DFT results

crystal, symmetry, system, functional, result, experiment
trigonal tellurium, #152, -, PBEsol, lattice parameter a 4.304 Å; lattice parameter c 5.936 Å; calculated density 6.675 g/cm3; mean distance to the closest neighbouring atom 2.928 Å, "a = 4.45, c = 5.93 Å (α), density 6.24 g/cm³ (hexagonal-rhombohedral, 293 K)"
Sr₃HfZr₂O₉, #123, "+2% uniaxial strain along [001], other dimensions held", rev-vdW-DF2, me* 0.50 m_e, -
tetragonal calcium carbide, -, -, r2SCAN, atomic volume 16.0 Å³/atom, CaC2 (P-1): volume 16.32 Å³/atom (diffraction)
ordered AlSe₀.₂₅S₀.₇₅, #6, -, PBE, calculated band gap 1.79 eV, -